According to HSE06, RbAlS2 in Ama2 has a cell volume per atom of 33 Å^3/atom.

According to PBEsol, Rb2TaSBr5 in No. 107 has a cell volume per atom of 31 Å^3/atom.

At the TM level, Rb2LuAgCl6 in No. 225 shows a cell volume per atom of 28 Å^3/atom.

At the HSE06 level, Ga4PAsSb2 in No. 160 shows a cell volume per atom of 25 Å^3/atom.

At the LDA level, LiZrRuP in F-43m shows a cell volume per atom of 14 Å^3/atom.

At the WC level, NaTlCu2Te2 in P-3m1 shows a cell volume per atom of 25 Å^3/atom.

According to LDA, NbRuIrCu in No. 47 has a cell volume per atom of 14 Å^3/atom.

At the CHGNet 0.3.0 (machine-learned potential) level, RbY2InS4 in No. 187 (-1% (11-20) biaxial strain) shows a cell volume per atom of 27 Å^3/atom.

At the r2SCAN level, Zr2Ga in No. 140 shows a cell volume per atom of 20 Å^3/atom. Experimentally, Zr2Ga (I4/mcm) has a volume of 20.39 Å³/atom (diffraction).

At the LDA level, Pt2CuAl in No. 65 shows a cell volume per atom of 13 Å^3/atom.

At the vdW-DF level, Hf4C3O in No. 65 shows a cell volume per atom of 13 Å^3/atom.

According to r2SCAN, Sn3InO in Pm-3m (+2% biaxial strain in the (001) plane) has a cell volume per atom of 24 Å^3/atom.

According to optPBE-vdW, Mg4ZnS3Se2 in R3m (-1% biaxial strain in the (0001) plane) has a cell volume per atom of 24 Å^3/atom.

At the PET-OMat-S (machine-learned potential) level, Ti3Mo2Ni in No. 123 shows a cell volume per atom of 15 Å^3/atom.

At the rev-vdW-DF2 level, Na3H2At in No. 139 (+1% (001) biaxial strain) shows a cell volume per atom of 22 Å^3/atom.

At the r2SCAN level, Pd4AuIn in No. 2 shows a cell volume per atom of 16 Å^3/atom.

At the TM level, Ta2MoPt in No. 225 shows a cell volume per atom of 16 Å^3/atom.

According to PBEsol, LiBaScAs2 in No. 119 has a cell volume per atom of 24 Å^3/atom.

According to PBEsol, L12 Fe3Ga (-2% (001) biaxial strain) has a cell volume per atom of 12 Å^3/atom. Experimentally, unstrained Fe3Ga (Pm-3m) has a volume of 12.67 Å³/atom (diffraction).

According to PET-OMat-S (machine-learned potential), Y2MoNbSi2 in No. 115 has a cell volume per atom of 20 Å^3/atom.

At the PET-OMat-S (machine-learned potential) level, CuIn4Sb4S in No. 160 shows a cell volume per atom of 33 Å^3/atom.

At the r²SCAN+D3(BJ) level, rocksalt silver monoiodide shows a cell volume per atom of 28 Å^3/atom. When AgI (P6mm) is measured, the volume is 34.45 Å³/atom (diffraction).

According to r2SCAN, MgTaN2 in R-3m has a cell volume per atom of 10 Å^3/atom.

According to MACE-MPA-0 (machine-learned potential), ZrSc3Mo6Cr2 in No. 160 has a cell volume per atom of 17 Å^3/atom.